cubic BaSi2 (barium disilicide) (space group #212), +1.5% uniaxial strain along [001], other dimensions held / r2SCAN meta-GGA / theoretical band gap: 0.15 eV [expt.: unstrained BaSi2 (Pnma): band gap 1.24 eV (diffuse reflectance)]
MgSi4 (space group I4/m) / HSE06 hybrid DFT / density of states within about 0.2 eV of the Fermi level: 0.288 states/eV per atom